[hybrid DFT (HSE06)] BaMnO₃ (barium manganese trioxide) in P6₃mc, r2SCAN-optimized structure (remark: on the structure from r²SCAN, of the electrons alone, at long wavelengths): refractive index = 2.13, birefringence = 0.481
[revPBE+D3] normal spinel magnesium aluminum oxide (remark: of the electrons alone, at long wavelengths): refractive index = 1.75, birefringence = 0.000 [experimental value: refractive index 1.72 (mean index)]
[r2SCAN with independent particles and HSE06's gap, at long wavelengths] cubic BaF2 in Fm-3m, on the r2SCAN structure: refractive index = 1.50, birefringence = 0.000 [experimental value: refractive index 1.475 (at 589 nm, 298 K)]
[r2SCAN+rVV10 with independent particles and r2SCAN+rVV10's gap] chalcopyrite silver gallium ditelluride, at the r2SCAN+rVV10 geometry (remark: at long wavelengths): refractive index = 3.22, birefringence = 0.00562 [experimental value: refractive index 3 (infrared refractive index), size of the birefringence 0.017 (at 15000 nm)]
[B3LYP] zinc-blende ZnSe in F-43m (remark: of the electrons alone, at long wavelengths): refractive index = 2.50, birefringence = 0.000 [experimental value: refractive index 2.4 (infrared)]
[DFT (r2SCAN)] wolframite-type magnesium tungsten oxide, geometry optimized at the r²SCAN-D4 level (remark: of the electrons alone, at long wavelengths): refractive index = 2.03, birefringence = 0.212 [experimental value: refractive index 1.988 (at 633 nm, least principal value, prism coupler)]
[r2SCAN with independent particles and HSE06's gap, at long wavelengths] GaP (gallium(III) phosphide), r2SCAN-optimized structure: refractive index = 2.97, birefringence = 0.000 [experimental value: refractive index 3.452 (zincblende, about 540-590 nm where possible)]
[hybrid DFT (HSE06)] wurtzite CdS in P63mc (remark: of the electrons alone, at long wavelengths): refractive index = 2.26, birefringence = 0.0144 [experimental value: refractive index 2.5 (visible spectrum), size of the birefringence 0.03 (single crystal)]